Calculated properties

MEAM (force field) predicts that MnFe₃ (No. 65) has a bulk modulus B of 164 GPa.
SevenNet-0 (machine-learned potential) predicts that B₂PAs (No. 115) has a bulk modulus B of 145 GPa.
PET-OMat-S (machine-learned potential) predicts that CoNiAl (No. 8) has a bulk modulus B of 167 GPa.
Stillinger-Weber (force field) gives HgZn₃SeSTe₂ (No. 8) a bulk modulus B of 68 GPa.
SevenNet-l3i5 (machine-learned potential) predicts that TaNbC₂ (No. 51) has a bulk modulus B of 309 GPa.
PET-MAD-S 1.6 (machine-learned potential) gives Sc₃TiN₄ (No. 221) a bulk modulus B of 225 GPa.
PET-OMat-S (machine-learned potential) gives YSc2In2N5 (R3m) a bulk modulus B of 170 GPa.
MACE-MPA-0 (machine-learned potential) gives rutile NiF2 (P42/mnm) a bulk modulus B of 101 GPa. In the lab, NiF2 (P42/mnm) shows a bulk modulus of 120.7 GPa (adiabatic).
PET-OMat-S (machine-learned potential) gives Ca₂TiCrO₆ (No. 123) a bulk modulus B of 173 GPa.
LDA predicts that Sn2Ge2Se3Te (P4/mmm) has a bulk modulus B of 61 GPa.
LDA predicts that Al₂SeS (No. 164) has a bulk modulus B of 34 GPa.
rVV10 gives alpha-tin monosulfide (No. 62) a bulk modulus B of 32 GPa. In experiments on it, the bulk modulus is 36.6 GPa (synchrotron powder XRD under pressure).
PET-OMat-S (machine-learned potential) predicts that Hf2Ge2PI (P4mm) (on the lattice of Hf2Si2PI) has a bulk modulus B of 94 GPa.
PET-OMat-S (machine-learned potential) gives Ta₃Ti₂C₅ (No. 12) a bulk modulus B of 287 GPa.
PBE+D3(BJ) gives SnGeSe₄ (No. 164) a bulk modulus B of 37 GPa.
GGA-PBE gives Hf₂GeSiO₈ (No. 65) a bulk modulus B of 223 GPa.
GGA-PBE gives Ag₆InSn (No. 123) a bulk modulus B of 78 GPa.
SevenNet-l3i5 (machine-learned potential) predicts that Co2PtSi6 (Immm) has a bulk modulus B of 152 GPa.
PET-OMat-S (machine-learned potential) predicts that MnCoNi (No. 156) has a bulk modulus B of 100 GPa.
PBE+D3(BJ) predicts that In₄SeS₃ (No. 156) has a bulk modulus B of 29 GPa.
MACE-MPA-0+D3(BJ) (machine-learned potential) gives YLaAl₂O₆ (No. 164) a bulk modulus B of 154 GPa.
GGA-PBE predicts that rhombohedral germanium selenide (No. 160) has a bulk modulus B of 35 GPa. Experimentally, GeSe (Pnma) has a bulk modulus of 37.9 GPa.
GGA-PBE predicts that TiIrSi₂ (No. 123) has a bulk modulus B of 189 GPa.
MACE-MPA-0 (machine-learned potential) predicts that Mg₂Zn₃O₅ (No. 160) has a bulk modulus B of 124 GPa.
SevenNet-l3i5 (machine-learned potential) gives HfZrTiN₃ (No. 44) a bulk modulus B of 251 GPa.
EAM (force field) gives FePtNi (No. 156) a bulk modulus B of 170 GPa.
SevenNet-l3i5 (machine-learned potential) gives Sn₃Si₂C (No. 119) a bulk modulus B of 63 GPa.
GGA-PBEsol gives GaBP2 (P-4m2) a bulk modulus B of 117 GPa.
MACE-MPA-0 (machine-learned potential) gives RuCu (No. 156) a bulk modulus B of 201 GPa.
GGA-PBE predicts that YAlN₂ (No. 123) (pressurized to 3 GPa) has a bulk modulus B of 186 GPa.
SevenNet-l3i5 (machine-learned potential) predicts that HfMo₂N₃ (No. 194) has a bulk modulus B of 184 GPa.
PET-MAD-S 1.6+D3(BJ) (machine-learned potential) predicts that löllingite-type ruthenium diarsenide has a bulk modulus B of 147 GPa.